Q: What does DFT (LDA) give for Pb<sub>2</sub>Sn<sub>2</sub>SeTe<sub>3</sub> (R-3m, rhombohedral) (remark: doubtful: it includes the strain energy of another functional's geometry)?
A: The E<sub>f</sub> is -0.3 eV/atom.

Task: estimate the PET-OMat-S (machine-learned potential) result for SrZn<sub>2</sub>Ga<sub>3</sub> (P6/mmm, hexagonal).
Answer: E<sub>f</sub> -0.3 eV/atom

Task: estimate the PET-MAD-S 1.6 (machine-learned potential) result for HfNbCS (P-6m2, hexagonal).
Answer: isotropic shear modulus μ (Hill approximation) 107.9 GPa, Hill-averaged Young's modulus 267.5 GPa, C<sub>11</sub> 297.3 GPa, C<sub>12</sub> 92.91 GPa, C<sub>13</sub> 115.5 GPa and C<sub>33</sub> 297.9 GPa

Q: What does DFT (r2SCAN) give for Hf<sub>3</sub>Cu<sub>2</sub> (I4/mmm, tetragonal) (external pressure of 4 GPa)?
A: The calculated energy band gap is 0.0 eV.

Task: estimate the PET-OMat-S (machine-learned potential) result for CGe<sub>3</sub> (P-4m2, tetragonal).
Answer: C<sub>44</sub> 72.91 GPa, Poisson's ratio (Voigt–Reuss–Hill average) 0.266, Vickers hardness H<sub>V</sub> from an empirical formula 7.668 GPa, longitudinal acoustic velocity (polycrystalline average) 5.394 km/s, polycrystalline transverse sound velocity 3.044 km/s and Debye characteristic temperature from elastic data 388.9 K

Q: What does DFT-PBEsol give for LuAgSe<sub>2</sub> (P2/m, monoclinic)?
A: The reciprocal of the direction-averaged inverse hole effective mass is 0.271 m_e, the isotropic shear modulus μ (Hill approximation) is 20.82 GPa, the Hill-averaged Young's modulus is 55.38 GPa, the Poisson's ratio (Voigt–Reuss–Hill average) is 0.330 and the longitudinal acoustic velocity (polycrystalline average) is 3.305 km/s.

Task: estimate the hybrid DFT (HSE06) result for Ti<sub>2</sub>W<sub>7</sub> (P-3m1, trigonal).
Answer: calculated energy band gap 0.0 eV

Task: estimate the HSE06+D3(BJ) result for NbTe<sub>2</sub> (R3m, rhombohedral) (remark: without LO-TO splitting).
Answer: top zone-centre optical mode 274 1/cm
Experiment gives NbTe2 (monoclinic distorted 1T, C2/m) a highest zone-centre phonon of 254.1 cm⁻¹ (Raman spectroscopy).

Task: estimate the TM result for Ba6SnS8 (Fm-3m).
Answer: m<sub>e</sub>* 0.39 m_e

Q: What does DFT (r2SCAN) give for MgPd<sub>2</sub>Cd<sub>3</sub> (P6/mmm, hexagonal)?
A: The density is 7.918 g/cc, the average nearest-neighbour interatomic distance is 2.843 Å, the a-axis length is 5.542 Å, the c-axis length is 4.529 Å and the average distance from the Cd site to its 8 nearest neighbors is 2.772 Å.

Task: estimate the DFT (r2SCAN) result for InAl<sub>2</sub>PBi<sub>2</sub> (P3m1, trigonal) (remark: without LO-TO splitting).
Answer: top zone-centre optical mode 324 1/cm

Task: estimate the DFT (r2SCAN) result for BaMoS<sub>4</sub> (I4<sub>1</sub>/a, tetragonal).
Answer: reciprocal of the direction-averaged inverse hole effective mass 1.282 m_e

Q: What does DFT (r2SCAN) give for AlGaPBi (Cc, monoclinic)?
A: The calculated lowest direct band-gap energy E<sub>dir</sub> is 0.892 eV.

Q: What does vdW-DF3-opt2 give for CuAl2-type Zr<sub>2</sub>Ni?
A: The volume is 18 Å³ per atom.
In experiments on Zr2Ni (I4/mcm), the volume is 18.47 Å³/atom (diffraction).

Task: estimate the SCAN result for HfW3Se7Te (P3m1).
Answer: density of states within about 0.4 eV of the Fermi energy 0.141 states/eV per atom

Task: estimate the vdW-DF result for Sr<sub>3</sub>FeNb<sub>2</sub>O<sub>9</sub> (P-3m1, trigonal).
Answer: density of states within about 0.4 eV of the Fermi energy 0.167 states/eV per atom, electron spin polarization in an energy window around E<sub>F</sub> -97.30 % and maximum spin magnetic moment on a single atom 3.695 μB